Calculated properties

1. ordered PbS₀.₂₅Se₀.₂₅Te₀.₅ [C2, No. 5]: HLE16 (remark: doubtful) orientationally averaged effective hole mass (harmonic average) 0.241 mₑ
2. B₂GaAl₂N₅ [I4̄m2, No. 119]: mBJ orientationally averaged effective hole mass (harmonic average) 1.138 mₑ
3. SiO₂ [Cc, No. 9]: r²SCAN (remark: doubtful) orientationally averaged effective hole mass (harmonic average) 2.339 mₑ
4. rhombohedral MoS₂, +3% shear strain between [1-100] and [0001]: LDA orientationally averaged effective hole mass (harmonic average) 0.653 mₑ, strain energy Es 1.388 meV per atom, shearing stress 0.921 GPa; vs experimental value: unstrained MoS2 (2H, P63/mmc): hole mass = 0.8 m_e (in the basal plane, 20 K, ARPES)
5. gamma-Ni₂SiO₄: mBJ orientationally averaged effective hole mass (harmonic average) 1.598 mₑ, maximum local spin moment 1.781 μB; vs experimental value: Ni2SiO4 (Pnma): ordered moment = 2.03 μB (for Ni, 2 K, neutron powder diffraction)
6. Cd₃Be₂SSe₄ [I4̄m2, No. 119], on the lattice of Be2Zn3SSe4: GGA-PBEsol orientationally averaged effective hole mass (harmonic average) 0.287 mₑ
7. ZnCd₂S₂Se [P3m1, No. 156]: r²SCAN orientationally averaged effective hole mass (harmonic average) 0.361 mₑ
8. ordered MgTiIrIn₀.₅Al₀.₅ [P4̄m2, No. 115], -0.5% biaxial strain in the (001) plane: GGA-PBEsol orientationally averaged effective hole mass (harmonic average) 0.683 mₑ, median energy of optical transitions 2.365 eV, strain energy Es 0.340 meV per atom, average of the two in-plane principal stresses (tension taken as positive) -0.634 GPa